Compound, Space group, System, Method, Remark, Volume [Å³/atom], lab value
2H-silicon carbide, -, +1% biaxial strain in the (0001) plane, GFN1-xTB (tight binding), -, 11.5, unstrained SiC (P63mc): volume 10.34 Å³/atom (diffraction)
Au₃Ga, "Pm3̄m, cubic", -, r²SCAN, -, 17.2, -
W₂V₂Ge₃Si₅, "Pm, monoclinic", -, SevenNet-0 (machine-learned potential), -, 13.9, -
alpha-tin, -, -, PBEsol, -, 34.9, volume 34.19 Å³/atom (diffraction)
Fe₂PtNi₅, "Pmm2, orthorhombic", +2% uniaxial strain along [001], PBEsol, -, 11.3, -
ScGa2Al2N5, R3m, -, SevenNet-l3i5 (machine-learned potential), -, 11.9, -
In₃ScO₆, "R3, rhombohedral", -, SevenNet-0 (machine-learned potential), -, 13.0, -
HgZn3S4, P3m1, -, PET-OMat-S (machine-learned potential), -, 21.8, -
LaGdV₂O₈, "I4̄m2, tetragonal", -, MACE-MPA-0 (machine-learned potential), -, 15.0, -
Zn₂PF, "P6̄m2, hexagonal", -, SevenNet-l3i5 (machine-learned potential), -, 17.3, -
L12 Pt₃Ga, "Pm3̄m, cubic", +1.5% uniaxial strain along [001], revTPSS, -, 14.8, unstrained Pt3Ga (P4/mbm): volume 14.76 Å³/atom (diffraction)
SnGe, "P6₃mc, hexagonal", -0.8% uniaxial strain along [11-20], PET-OMat-S (machine-learned potential), -, 29.9, -
ThCr2Si2-type LaPd₂As₂, -, -2% biaxial strain in the (001) plane, PET-OMAD-S (machine-learned potential), -, 18.8, -
TiWN₂, "R3̄m, rhombohedral", at 3 GPa, PBEsol, -, 9.5, -
GaAlNP, "Pmm2, orthorhombic", -, PBE, -, 15.5, -
PtPd₃, "P6̄m2, hexagonal", at 2 GPa, LDA, -, 14.2, -
NaAgO, "F4̄3m, cubic", -, LDA, -, 13.9, NaAgO (I-4m2): volume 17.37 Å³/atom (diffraction)
SiGe, "Cm, monoclinic", -, MACE-MPA-0 (machine-learned potential), -, 21.7, -
In₃Cu₅O₄, "C2/m, monoclinic", -, PBE, -, 17.3, -
GaGeSbSe₄, "I4̄m2, tetragonal", -, LDA, -, 22.8, -
Cu₃NbSe₃S, "R3m, rhombohedral", +2% biaxial strain in the (11-20) plane, PBE+D3(BJ)-ATM, -, 22.0, -
trigonal Te, P3121, -, LDA, -, 31.4, volume 34.00 Å³/atom (diffraction)
CsCeO₂, "P4/mmm, tetragonal", -, MACE-MPA-0 (machine-learned potential), doubtful: it relaxed to a cell whose proportions differ from the given one's by over 8%, 24.9, -
AuGaSTe, "Aem2, orthorhombic", -, PBE, -, 26.9, -
ZnGeCSe, "I2₁2₁2₁, orthorhombic", at 5 GPa, PBEsol, -, 15.9, -
Al₆P₅As, "C222, orthorhombic", -, GFN1-xTB (tight binding), -, 21.4, -
BST50, "R3m, rhombohedral", -2% biaxial strain in the (0001) plane, PET-MAD-S 1.6 (machine-learned potential), -, 12.1, -
KFeSe2, C2/c, -1% biaxial strain in the (001) plane, PBEsol, -, 25.2, -
GaBN₂, "P4̄m2, tetragonal", -, PET-OMAD-S+D3(BJ) (machine-learned potential), -, 8.2, -
VNbO4, Cmmm, -3% uniaxial strain along [100], PBEsol, -, 10.6, -
Sc₃CoB₂C₂, "Imm2, orthorhombic", -1% biaxial strain in the (010) plane, PET-OMat-S (machine-learned potential), -, 11.8, -
AlBN2, Pmm2, at 4.5 GPa, r²SCAN+D3(BJ), -, 10.5, -